According to PBE, LaCu2 (space group P6/mmm) has a unit cell dimension a of 4.343 Å and a cell parameter along the c axis of 3.855 Å. Experimentally, LaCu2 (P6/mmm) has a = 4.346, c = 3.82 Å (300 K, powder X-ray diffraction).

According to r2SCAN, ferrosilite (FeSiO<sub>3</sub>) (space group #61) has a cohesive energy E<sub>coh</sub> of 5.87 eV per atom.

According to BLYP, cristobalite-like BPO<sub>4</sub> has an ion-clamped dielectric constant of 2.55. Experimentally, it has an electronic permittivity of 2.7 (tetragonal I-4, single crystal, in the basal plane, 300 K, FTIR reflectivity).

According to r2SCANh, delta-Y<sub>2</sub>S<sub>3</sub> (space group #11) has a unit cell dimension a of 10.195 Å, a lattice constant b of 4.032 Å, a cell parameter along the c axis of 17.628 Å and a β of 98.64 deg.

According to r2SCAN0, monoclinic FePb<sub>4</sub>Sb<sub>6</sub>S<sub>14</sub> (space group #14) has a C<sub>33</sub> of 50.5 GPa, a C<sub>44</sub> of 20.8 GPa and a C<sub>66</sub> of 10.5 GPa.

According to PBE+D3, orthorhombic Ga<sub>2</sub>EuSe<sub>4</sub> (space group #70) has a ΔE<sub>f</sub> of -1.04 eV per atom.

According to r2SCAN0, monoclinic NbSmO<sub>4</sub> (space group #15) (remark: 4f levels left out) has a computed smallest valence-to-conduction band separation at the same k-point of 6.55 eV. Experiment gives it a band gap of 4.95 eV (monoclinic fergusonite, powder, UV-vis diffuse reflectance).

At the PBEsol level, skutterudite CoP<sub>3</sub> shows a unit cell dimension a of 7.640 Å. As measured, it has a = 7.707 Å.